Computed values

r2SCAN gives monoclinic potassium hexabromostannate a volume of 33.7 Å³ per atom.
PBEsol gives fergusonite yttrium niobate (-2.4% uniaxial strain along [100]) a volume of 12.0 Å³ per atom. Experimentally, unstrained YNbO4 (C2/c) has a volume of 12.22 Å³/atom (diffraction).
MACE-MPA-0 (machine-learned potential) gives InNa3O2 (Pmmm) a volume of 17.8 Å³ per atom.
optB86b-vdW gives Sc<sub>3</sub>Y<sub>2</sub>N<sub>5</sub> (I4/mmm) a volume of 12.7 Å³ per atom.
CHGNet 0.3.0 (machine-learned potential) gives L12 LaPd<sub>3</sub> (Pm-3m) a volume of 18.9 Å³ per atom. In experiments on it, the volume is 18.98 Å³/atom (diffraction).
rigid-ion Morse (force field) gives tausonite (strontium titanium oxide) (+1.6% uniaxial strain along [111]) a volume of 12.2 Å³ per atom. In the lab, unstrained SrTiO3 (Pm-3m) shows a volume of 11.91 Å³/atom (diffraction).
PBE predicts that ZrGeSi (Fdd2) has a volume of 17.4 Å³ per atom.
non-SCC DFTB (tight binding) gives high quartz (silicon dioxide) (+1% biaxial strain in the (11-20) plane) a volume of 13.1 Å³ per atom. Experimentally, unstrained SiO2 (P6222) has a volume of 13.23 Å³/atom (diffraction).
MACE-MPA-0 (machine-learned potential) gives Fe2GeSi (P21) (at 4.5 GPa) a volume of 11.4 Å³ per atom.
LDA predicts that AlGa3P4 (Cm) has a volume of 19.8 Å³ per atom.
PBE predicts that CuInAl<sub>4</sub>S<sub>8</sub> (R3m) (-1% biaxial strain in the (11-20) plane) has a volume of 18.6 Å³ per atom.
MACE-MPA-0 (machine-learned potential) predicts that Ac<sub>2</sub>ZnSn (Fm-3m) (+0.5% biaxial strain in the (001) plane) has a volume of 32.7 Å³ per atom.
MACE-MPA-0 (machine-learned potential) predicts that ScBAs2 (P3m1) (remark: doubtful: it relaxed to a cell whose proportions differ from the given one's by over 8%) has a volume of 18.9 Å³ per atom.
PET-MAD-S 1.6 (machine-learned potential) gives La<sub>2</sub>PdCuSb<sub>4</sub> (P-4m2) (-3% biaxial strain in the (001) plane) a volume of 24.7 Å³ per atom.
rev-vdW-DF2 gives InSe (I4/mcm) (-1% uniaxial strain along [001]) a volume of 28.1 Å³ per atom.
PBEsol gives Cs<sub>2</sub>AgBiBr<sub>6</sub> (CABB) (P4/mmm) a volume of 36.0 Å³ per atom.
PBE gives CoNi<sub>2</sub>Cu (P4mm) (-2% biaxial strain in the (001) plane) a volume of 11.0 Å³ per atom.
PBEsol gives Na2Zn3GeAs4 (C222) a volume of 21.4 Å³ per atom.
r2SCAN gives ordered In<sub>2</sub>S<sub>1.5</sub>Se<sub>1.5</sub> (R32) (-3.6% biaxial strain in the (10-10) plane) a volume of 23.3 Å³ per atom.
PBEsol predicts that NbW<sub>2</sub>Mo<sub>2</sub> (Fmm2) (+1.5% biaxial strain in the (001) plane) has a volume of 16.1 Å³ per atom.
PBE predicts that SbB<sub>2</sub>P<sub>3</sub> (P3m1) has a volume of 15.9 Å³ per atom.
PBE gives MgCl2 (P42/mnm) (+2% biaxial strain in the (001) plane) a volume of 23.1 Å³ per atom. Experimentally, unstrained MgCl2 (P-3m1) has a volume of 22.68 Å³/atom (diffraction).
PBE gives NaBaZrBiO<sub>6</sub> (F-43m) a volume of 15.1 Å³ per atom.
PBE gives AgBiAsI (Pmc2<sub>1</sub>) a volume of 32.7 Å³ per atom.